## orthorhombic iron disulfide, -1% isotropic strain within the (001) plane
DFT (PBEsol) results
theoretical bandgap: 0.89 eV

## hexagonal nickel monosilicide [#194]
DFT (PBEsol) results
cell volume per atom: 15.0 Å3/atom
observed: NiSi (Pnma): volume 12.10 Å³/atom (diffraction)

## trigonal TiSiC$_2$ [#156]
AM05 results
theoretical E$_g$ (direct): 1.305 eV

## NiAs-type manganese antimonide, ferromagnetic
MS2 results
remark: doubtful: it includes the strain energy of another functional's geometry
E$_f$: -0.14 eV atom⁻¹
observed: MnSb (hexagonal, P63/mmc): formation enthalpy -27.2 kJ/mol, or -0.141 eV/atom (298 K)

## tetragonal TiHfPb$_2$O$_6$ [#99]
revPBE results
remark: doubtful: it includes the strain energy of another functional's geometry
energy relative to the Pmm2 phase: -5.54 meV/atom

## Cd3Sb2 [Pn-3m]
DFT (PBEsol) results
modulus of rigidity (Hill average): 2.33 GPa
Young's modulus (Voigt–Reuss–Hill average): 6.88 GPa
C$_{11}$: 44.78 GPa
C$_{12}$: 42.85 GPa
C$_{44}$: 4.15 GPa

## LaBiLu2O6 [P-3m1]
vdW-DF2 results
directional harmonic mean hole mass ⟨1/m$_h$*⟩⁻¹: 1.657 m_e

## demicheleite-(Br) (bismuth sulfobromide), +2.4% uniaxial deformation along [001], cell otherwise fixed
PBE+D3(BJ) results
average nearest-neighbor distance: 2.769 Å
shortest center-to-vertex distance in the Br coordination polyhedron: 3.050 Å
longest Br–neighbour distance in the first coordination sphere: 3.050 Å

## tin monosulfide, isolated sheet
DFT (PBEsol) results
CBM depth below vacuum: 3.22 eV

## Hf2TiMoSi4 [Pmm2]
DFT (PBE) results
DOS within ~0.2 eV of E$_F$: 0.649 states/eV per atom

## Co3PtGeSi3 [R3]
DFT-LDA results
remark: doubtful: it includes the strain energy of another functional's geometry
E$_f$: -0.50 eV atom⁻¹

## TiPtS4 [P2/m]
vdW-DF-C09 results
theoretical E$_g$ (direct): 0.340 eV